When Zn3CdSe8 (R-3) is calculated with DFT (PBEsol), the volume is 21.2 Å³ per atom.
We ran DFT (r2SCAN) on Pt2SnBi (Pmmn) and found that its volume is 21.7 Å³ per atom.
We ran r2SCAN+rVV10 on Mg4NiCu (P4/mcc) and found that its volume is 17.2 Å³ per atom.
When PdHg (P213) is calculated with DFT (PBEsol), the volume is 17.5 Å³ per atom. In the lab, PdHg (P4/mmm) shows a volume of 16.95 Å³/atom (diffraction).